Calculated properties

formula & symmetry & case & lab value & method & remark & result \\
\hline
B2 WMo & - & - & - & optB88-vdW & doubtful & average vF 5.861 10⁵ m/s \\
K₂AuGaI₆ & P4/mmm, #123 & constrained to the K₂AuInI₆ lattice & - & WC & - & calculated band-gap energy 0.0 eV \\
CrVCN & Pm, #6 & constrained to the CrHfCN lattice & - & DFT (PBEsol) & doubtful & calculated band-gap energy 0.0 eV \\
simple cubic Bi & Pm-3m & at 0.5 GPa & Bi (R-3m) at ambient pressure: bulk modulus = 31.3 GPa (cast) & PET-MAD-S 1.6 (machine-learned potential) & - & bulk modulus K 49 GPa \\
Ba₂Si (dibarium silicide) & Fm3̄m, #225 & -0.75% equibiaxial strain in (001) & - & DFT (PBEsol) & - & volumetric mass density 4.232 g/cc; average nearest-neighbor distance ⟨dNN⟩ 3.379 Å; smallest first-neighbour distance of barium 3.379 Å; maximum first-shell bond length around barium 3.379 Å; out-of-plane strain ε⊥ for the (001) orientation 0.371 % \\
Bi₃Sb & Cm, #8 & uniaxial strain ε = +1.5% along [100] & - & optB88-vdW & doubtful & D(E) averaged from about 0.2 eV below to about 0.2 eV above EF 0.093 states/eV per atom \\
YP (yttrium(III) phosphide) & Fm3̄m, #225 & - & volume = 22.57 Å³/atom (diffraction) & DFT (PBE) & - & cell volume per atom 23 Å^3/atom \\
KSb₂ & Fd3̄m, #227 & - & - & WC & doubtful & D(E) averaged from about 0.2 eV below to about 0.2 eV above EF 0.839 states/eV per atom \\
Cd4SnSiO8 & F-43m & - & - & HSE06@PBE & - & calculated smallest direct gap 1.917 eV \\
PdNi₃Si₄ & Pm, #6 & +3% equibiaxial strain in (001) & - & GFN1-xTB (tight binding) & doubtful: it relaxed to a cell whose proportions differ from the given one's by over 8% & strain energy 8.633 meV/atom; average in-plane stress (σxx + σyy)/2 (tensile > 0) 3.292 GPa \\
BiSbTe3 & C2 & - & - & hybrid DFT (HSE06) & - & calculated smallest direct gap 0.738 eV \\
Cd3Zn4O7 & Imm2 & - & - & DFT (r2SCAN) & - & a 3.344 Å; lattice parameter b 23.56 Å; lattice parameter c 4.850 Å; volumetric mass density 6.178 g/cc; average nearest-neighbor distance ⟨dNN⟩ 2.025 Å \\
PtNiCu6 & P4/mmm & +4.5% biaxial strain in the (001) plane & - & DFT (PBE) & - & out-of-plane strain ε⊥ for the (001) orientation -7.276 % \\
Cr2Te3 & R-3 & +3.6% uniaxial strain along [0001], other dimensions held & - & SevenNet-l3i5 (machine-learned potential) & - & strain energy 5.043 meV/atom; σ (uniaxial, tension positive) 1.708 GPa \\
Ga6As2PSb3 & P31m & on the lattice of Al6As2PSb3 & - & DFT (PBE) & - & min. optical phonon freq. at Γ (imag. as negative) 47.00 cm^-1 \\
L12 PdCu3 & Pm-3m & +2% biaxial strain in the (001) plane, other dimensions held & - & DFT (LDA) & - & D(E) averaged from about 0.2 eV below to about 0.2 eV above EF 0.377 states/eV per atom; average vF 6.908 10⁵ m/s; strain energy 9.747 meV/atom; average in-plane stress (σxx + σyy)/2 (tensile > 0) 7.476 GPa \\